First-principles data

[MACE-MPA-0+D3(BJ) (machine-learned potential)] Mg2GeSiAs4 in I-4: bulk modulus = 66 GPa
[DFT (r2SCAN)] BaSrTe2 in R3m, neutral Sr vacancy, 28-atom cell: mean outward shift of the defect site's first shell of neighbours = 0.089 Å, largest shift of a host atom = 0.170 Å
[DFT (PBEsol)] Ga8P5As3 in P3m1, aluminum at the gallium position (site 2 of 8), 1/24 substitution: substitution energy = -0.3 eV
[TM] MgPt3 in Cmmm, neutral magnesium-on-platinum antisite defect (next to 4 Mg and 8 Pt), periodic cell with 32 atoms: density of states within about 0.4 eV of the Fermi level = 0.589 states/eV per atom
[DFT (r2SCAN)] WCo5 (10-10) in P-62m, film thickness 7.5 Å: net moment = 1.2 μB per atom
[hybrid DFT (HSE06)] strontium orthogermanate (Sr2GeO4) in P21/c: mean distance from Ge to its 4 nearest neighbours = 1.756 Å
[DFT (PBEsol)] Co8N in Fm-3m: net moment = 1.2 μB per atom
[PET-MAD-S 1.6 (machine-learned potential)] CaPdRhGe2 in I-4m2, neutral rhodium-on-germanium antisite defect, 25-site supercell, all Δμ = 0 relative to the elemental phases: defect formation energy = 1.1 eV
[MACE-MPA-0+D3(BJ) (machine-learned potential)] BiNO4 in Aem2, sheet, 1 layer: energy of formation = -0.9 eV per atom
[SG4] Ag9PdCu6 in C2/m, distant dopant pair (remark: doubtful): density of states within about 0.4 eV of the Fermi level = 0.272 states/eV per atom
[hybrid DFT (HSE06)] Sc3AuIn2 in P4/mmm: density of states within about 0.2 eV of the Fermi level = 0.506 states/eV per atom
[DFT (PBEsol)] FePt4Ni7 in P-1: volume = 12 Å³ per atom
[DFT (PBEsol)] orthorhombic AISe (100), film thickness 3.7 Å: electron affinity = 3.9 eV
[DFT (PBEsol)] Hf3Zr2CN4 (110) in I4/mmm, film thickness 9.1 Å: work function = 2.4 eV
[DFT (LDA)] CaMgP2Se6 in R3, sheet, 3 layers: calculated band gap = 2.0 eV
[DFT (r2SCAN)] Ta4VGe3 in I4/mcm, (101) surface, 11.1 Å film: surface energy = 2.0 J/m²
[rVV10] 1T-SiTe2 in P-3m1 (remark: doubtful): density of states within about 0.4 eV of the Fermi level = 0.498 states/eV per atom
[hybrid DFT (HSE06)] silicon(IV) sulfide (SiS2), free-standing 2D crystal: calculated widest gap near the Fermi level = 2.333 eV, calculated gap between filled and empty levels = 2.333 eV
[PBEsol+DMFT] Rh3NiPt3 in Cmcm: largest lasting moment of a d shell in the paramagnet = 0.349 μB, largest instantaneous moment of a d shell = 1.316 μB, mass enhancement of the quasiparticles = 1.380
[DFT (PBEsol)] K2TeSe3 in P21/c: calculated smallest direct gap = 1.741 eV
[HSE06+D3(BJ)] Hg2TeBr3 in P21/c, neutral Te-on-Hg antisite (4-fold site), 24-atom cell: calculated widest gap near the Fermi level = 1.845 eV, calculated gap between filled and empty levels = 1.845 eV [measured: undoped Hg2TeBr3 (P21/c): band gap 2.03 eV (optical absorption edge)]
[HSEsol] LaTaN2O in Pmc21, carbon at the nitrogen position (4-fold site), 1/16 substitution (remark: doubtful): calculated widest gap near the Fermi level = 0.926 eV [measured: undoped LaTaN2O (perovskite): optical gap 2.0 eV (powder, from absorption onset wavelength, diffuse reflectance)]
[hybrid DFT (HSE06)] ZnAlAsS in R3m: energy of formation = -0.8 eV per atom
[DFT (r2SCAN)] PdNiTe (010) in Pnma, film thickness 5.6 Å: density of states within about 0.2 eV of the Fermi level = 0.653 states/eV per atom
[hybrid DFT (HSE06)] Sr2Bi2O2S3 in C2/m, (010) surface, 4.0 Å film: electron affinity = 2.3 eV
[r²SCAN+SOC] Zr2TiSnTe8 in P2/m, iodine at the tellurium position (next to 1 Sn, 1 Ti and 1 Zr), 1/16 substitution (remark: doubtful: it includes the strain energy of another functional's geometry): substitution energy = -0.7 eV
[DFT (r2SCAN)] SrCa2Pd2 (100) in P4/mbm, film thickness 15.8 Å: density of states within about 0.2 eV of the Fermi level = 0.324 states/eV per atom
[r²SCAN+SOC] Hf2Ti3Ge4 (100) in P21/c, film thickness 12.9 Å: work function = 4.9 eV
[PBEsol+SOC] B4PAs2Sb in R3m, neutral arsenic vacancy (site 1 of 2), periodic cell with 32 atoms (remark: doubtful: the cell, or its vacuum, may be too small for this result): largest spin moment on one atom = 0.319 μB
[DFT (PBEsol)] CuZnAs (110) in F-43m, film thickness 4.1 Å: ionization potential = 3.7 eV
[MACE-MPA-0 (machine-learned potential)] Ti3VC2N2 in Cm: bulk modulus = 278 GPa
[PBEsol+DMFT] ZrTiSi in I4/mmm: largest lasting moment of a d shell in the paramagnet = 0.306 μB, largest instantaneous moment of a d shell = 1.659 μB, mass enhancement of the quasiparticles = 1.226